DFT results

DFT (PBEsol) gives rocksalt ZrN (Fm-3m) (+1.2% strain applied along the [001] axis) a basal-plane ρλ of 6.612 10⁻¹⁶ Ω m², an out-of-plane (c-axis) ρλ product of 6.712 10⁻¹⁶ Ω m², an energy difference ΔE with respect to the unstrained lattice of 2.774 meV atom⁻¹ and a longitudinal stress in uniaxial tension (+) or compression (−) of 6.104 GPa.
In the lab, TaAl3 (I4/mmm) shows a volume of 15.75 Å³/atom (293 K, diffraction). DFT (PBEsol) predicts that D022 TaAl3 has a volume of 15.6 Å³ per atom.
DFT (r2SCAN) predicts that high-temperature hexagonal BaAl2O4 (+1.5% strain applied along the [1-100] axis) has a lowest zone-centre optic mode frequency (negative when imaginary) of 50.30 cm⁻¹.
r²SCAN+rVV10 gives orthorhombic MnNi5 (Cmmm) a density of states within about 0.2 eV of the Fermi energy of 0.656 states/eV per atom, a near-EF spin polarization of -54.97 % and a maximum local spin moment of 3.591 μB.
HISS predicts that cubic CuSn2 (Fm-3m) (remark: doubtful) has a density of states within about 0.2 eV of the Fermi energy of 0.422 states/eV per atom and a mean Fermi speed of 12.47 10⁵ m/s.
DFT (PBEsol) gives orthorhombic ordered Ge0.75Si0.25 (Pmma) (remark: without LO-TO splitting) a maximum zone-center phonon frequency (no LO-TO splitting) of 395 cm⁻¹.
TM predicts that monoclinic MgMoS4 (P2/c) has a density of states within about 0.4 eV of the Fermi energy of 0.232 states/eV per atom.
DFT (PBEsol) gives YLuO3 (Pnma) (+4.5% biaxial strain in the (001) plane) a lowest zone-centre optic mode frequency (negative when imaginary) of 69.04 cm⁻¹, a one-third of the trace of the high-frequency dielectric tensor of 4.524 and a zero-frequency electronic refractive index (directional average) of 2.127.
Measurements on InP (F-43m) at ambient pressure find a volume of 25.03 Å³/atom (diffraction). HSE12s gives hexagonal InP (P6_3/mmc) (at a pressure of 2 GPa) a volume of 20.4 Å³ per atom.
PET-OMat-S (machine-learned potential) predicts that Cu2NiPbO4 (P2/m) (on the lattice of Cu2NiSnO4) (remark: without LO-TO splitting) has a maximum zone-center phonon frequency (no LO-TO splitting) of 698 cm⁻¹.
DFT (LDA) gives monoclinic Pb3CdSe4 (C2/m) a formation energy per atom of -0.49 eV atom⁻¹.
PBEsol+DMFT gives tetragonal CoPd8 (I4/mmm) a maximum long-time d-shell magnetic moment in the paramagnetic phase of 1.931 μB and a largest instantaneous d-shell magnetic moment of 2.023 μB.